Calculated properties

1. Bi3Te2Se (P-3m1, no. 164), (0001) surface plane: r2SCAN+D4 work function 4.49 eV
2. HfSr2O4 (P42/ncm, no. 138), (001) surface plane: r2SCAN meta-GGA γ_surf 0.87 J/m^2
3. lanthanum tantalate (Cmc21, no. 36): r2SCAN meta-GGA r2SCAN high-frequency relative permittivity 4.69; vs measured: LaTaO4 (monoclinic P21/c): electronic permittivity 4.63 (ceramic, 300 K, infrared reflectivity fit)
4. Zr3AlGe2Si3 (Cmcm), (132) surface: r2SCAN meta-GGA γ_surf 1.65 J/m^2
5. Ta2C3 (R-3m, no. 166): r2SCAN meta-GGA B_0 282 GPa
6. IrCoBi2Se2 (P21, no. 4): r2SCAN+rVV10 B_0 118 GPa
7. Al3Ir4KAs (P4/nmm, no. 129): r2SCAN+rVV10 cell volume per atom 16.5 A^3/atom
8. Cd3Be12PoTe14 (Imm2): r2SCAN+rVV10 cell volume per atom 24.6 A^3/atom
9. PdLaGe2 (Cmcm, no. 63): r2SCAN meta-GGA magnetic moment per atom 0.00 μ_B/atom
10. InGa6Se10 (R32): r2SCAN+rVV10 cell volume per atom 25.9 A^3/atom
11. NaGdZn6Ni8(CN)32 (I-4): r2SCAN meta-GGA cell volume per atom 18.6 A^3/atom
12. rock-salt CdS (Fm-3m): DFT (PBEsol) elastic shear modulus 39 GPa, Young modulus 100 GPa; vs measured: CdS (P63mc): Young's modulus 45 GPa; CdS (hexagonal, P63mc): shear modulus 15 GPa (polycrystal, 293 K)
13. Zr3MnPd12 (P4/mmm): r2SCAN meta-GGA (remark: the magnetic order is undecided) magnetic moment per atom 0.00 μ_B/atom
14. V10BaO17 (C2/c, no. 15): r2SCAN+U (remark: the magnetic order is undecided) maximum local moment m_max 1.48 μ_B, magnetisation μ_0M 0.38 T, FM stabilisation energy against the most favourable competing order -19 meV per magnetic atom
15. NaMgAlB26C6N20 (P312), neutral N vacancy: r2SCAN meta-GGA change in net magnetic moment per vacancy 0.00 μ_B
16. Os4ReTa2GeB2 (P4/mbm, no. 127), (210) surface plane: r2SCAN meta-GGA γ_surf 3.00 J/m^2
17. Pt56IrCo15 (P-31m, no. 162): r2SCAN meta-GGA ΔH_f -0.11 eV per atom
18. Be6Co8Sr2NaSi2 (P4/mmm, no. 123): r2SCAN meta-GGA ΔH_f -0.20 eV per atom
19. V2Cu5NaO12 (Pn-3, no. 201): r2SCAN meta-GGA B_0 197 GPa
20. MgNiO2 (Pm): r2SCAN+U calculated E_gap 2.15 eV
21. SnTa7O (I-4m2, no. 119), (213) surface plane: r2SCAN meta-GGA γ_surf 2.12 J/m^2
22. Mg11Sc4Si (P21/m, no. 11): r2SCAN meta-GGA cell volume per atom 22.9 A^3/atom
23. RuIr2 (P-3m1): r2SCAN meta-GGA density 19.23 g/cm³, energy above the convex hull of competing phases 23 meV atom⁻¹, crystal binding energy relative to isolated atoms 6.87 eV per atom, electronic DOS g(E_F) 0.89 per eV per atom
24. SnSbTe3 (R3m, no. 160): r2SCAN meta-GGA cell volume per atom 33.4 A^3/atom
25. Ga2CoLa3 (P4/mmm, no. 123): r2SCAN meta-GGA B_0 55 GPa
26. Al2Cu2Te3Se (P2221, no. 17): HSE06 hybrid DFT N_v*K* for holes (HSE06) 0.9, smallest eigenvalue of the HSE06 hole effective mass tensor 0.48 m_0, largest principal hole effective mass (HSE06) 0.68 m_0, smallest HSE06 direct gap between the top two valence bands near the band edge 0.04 eV, assured valence-band Fermi surface complexity factor N_v*K* from HSE06 0.9, assured hole density-of-states effective mass (HSE06) 0.54 m_0
27. RuTc2Ti3 (Cmmm, no. 65): r2SCAN meta-GGA ΔH_f -0.64 eV per atom
28. Ti3CaO7 (P21/m, no. 11): r2SCAN meta-GGA B_0 153 GPa
29. PdSrAs (P63/mmc, no. 194), (10-12) surface plane: r2SCAN meta-GGA (remark: on (10−12), with the saddle 0.12 eV below the gas) r2SCAN activation energy for H2 dissociation from the gas phase 0 eV
30. Ru2Ni8PrLa (Pmmm, no. 47), (120) surface plane: r2SCAN meta-GGA work function 3.49 eV
31. calcium phosphide (C2/m, no. 12): r2SCAN meta-GGA magnetic moment per atom 0.00 μ_B/atom
32. calcium tetraborate (Pmn21, no. 31): HSE06 hybrid DFT ΔH_f -2.70 eV per atom; vs measured: CaB4O7 (P21/c): formation enthalpy -3360.3 kJ/mol (single crystal, 298 K)